Bi₂Te₃ (R3̄m, #166), 2D form, 3 layers; HSE06@PBE; computed VBM–CBM gap: 0.73 eV; vs measured: Bi2Te3 (R-3m): band gap 0.1 eV (film, 2 layers, Scanning tunnelling spectroscopy)
Ge₂Si₃ (C2/m, #12); RPBE; computed VBM–CBM gap: 0.52 eV
InAlP₂ (P4̄m2, #115); WC; computed VBM–CBM gap: 1.48 eV; vs measured: In0.5Al0.5P (zincblende random alloy, F-43m): smallest direct gap 2.6 eV (film, low-temperature optical absorption)
TaTiC₂ (R3̄m, #166), (112̄0)-oriented surface, 9.3 Å film; PBE; computed VBM–CBM gap: 0.00 eV
chalcopyrite SnCdAs₂, (110)-oriented surface, 4.3 Å film; PBEsol; computed VBM–CBM gap: 1.05 eV; vs measured: bulk SnCdAs2 (chalcopyrite, I-42d): band gap 0.26 eV (298 K)
Te-I, (0001)-oriented surface, 9.9 Å film; HSE03; computed VBM–CBM gap: 0.00 eV; vs measured: bulk Te (P3221): band gap 0.33 eV
cation-ordered wurtzite WZn₃N₄; PBE; computed VBM–CBM gap: 2.58 eV; vs measured: band gap 4.0 eV (powder, diffuse reflectance)
CoIrSi₂ (P2₁, #4), (001)-oriented surface, 4.6 Å film; revPBE; computed VBM–CBM gap: 0.00 eV